DFT results

Compound & Space group & System & experimental value & Functional & Result \\
\hline
AlSb & P4/mmm, no. 123 & keeping the SnSb lattice & - & GGA-PBE & density of states within about 0.2 eV of the Fermi level 0.514 states/eV per atom \\
Ga₂Zr₃ & P4/mbm, no. 127 & - & - & GGA-PBEsol & density of states within about 0.2 eV of the Fermi level 1.073 states/eV per atom \\
Ni₃PdCo₃ & R3, no. 146 & - & - & GGA-PBEsol & density of states within about 0.2 eV of the Fermi level 1.045 states/eV per atom; spin polarisation near the Fermi level -70.93 %; largest spin moment on one atom 1.702 μB \\
MoWP₂I₂ & P6̄m2, no. 187 & - & - & PBE+D3(BJ) & density of states within about 0.2 eV of the Fermi level 0.658 states/eV per atom \\
Mo2Pt3 & P-3m1 & - & - & GGA-PBE & density of states within about 0.2 eV of the Fermi level 1.267 states/eV per atom \\
AlInMnNi & P4/mmm & +3% biaxial strain in the (001) plane, other dimensions held & - & WC & density of states within about 0.2 eV of the Fermi level 0.568 states/eV per atom; spin polarisation near the Fermi level -5.21 %; largest spin moment on one atom 3.104 μB \\
ScNbGa4 & F222 & - & - & GGA-PBEsol & density of states within about 0.2 eV of the Fermi level 0.713 states/eV per atom \\
Au4N3H3 & C2 & on the lattice of Au4N3F3 & - & optB88-vdW & density of states within about 0.2 eV of the Fermi level 0.491 states/eV per atom \\
W3Mo3B2P2 & Amm2 & -2% biaxial strain in the (001) plane & - & SCAN & density of states within about 0.2 eV of the Fermi level 0.498 states/eV per atom \\
Ta4GeC3 & P-43m & on the lattice of Ti4GeC3 & - & LDA & density of states within about 0.2 eV of the Fermi level 0.382 states/eV per atom \\
CaCu5-type LaCo5 & P6/mmm & - & ordered moment 1.6 μB (for Co, 293 K, time-of-flight neutron powder diffraction) & rVV10 & density of states within about 0.2 eV of the Fermi level 1.615 states/eV per atom; spin polarisation near the Fermi level -77.68 %; largest spin moment on one atom 1.437 μB \\
NiCoGeSi & Pmc2₁, no. 26 & - & - & GGA-PBEsol & density of states within about 0.2 eV of the Fermi level 0.361 states/eV per atom \\
hcp Re & - & +1.6% [11̄00] uniaxial strain & - & GGA-PBE & density of states within about 0.2 eV of the Fermi level 0.849 states/eV per atom; energy relative to the unstrained cell 5.077 meV/atom; uniaxial stress, positive in tension 7.130 GPa \\
CuO & - & two-dimensional (2D) nanosheet, keeping the SnO lattice & - & GGA-PBEsol & density of states within about 0.2 eV of the Fermi level 0.430 states/eV per atom \\
theta-TaN & P6̄m2, no. 187 & - & - & MS2 & density of states within about 0.2 eV of the Fermi level 0.030 states/eV per atom \\
anti-NiAs-type NbN & - & - & - & r²SCAN & density of states within about 0.2 eV of the Fermi level 0.176 states/eV per atom \\